{"compound": "spinel In₂CdO₄", "space_group": "Fd-3m", "method": "PET-MAD-S 1.6 (machine-learned potential)", "bulk modulus B0 [GPa]": 145}
{"compound": "Ni₂PtFe", "space_group": "P-3m1", "method": "PET-OMat-S (machine-learned potential)", "bulk modulus B0 [GPa]": 200}
{"compound": "InP", "lab value": "bulk modulus 71 GPa (from measured elastic constants)", "method": "PBE", "bulk modulus B0 [GPa]": 60}
{"compound": "NiVSi", "space_group": "F-43m", "method": "SevenNet-l3i5 (machine-learned potential)", "bulk modulus B0 [GPa]": 265}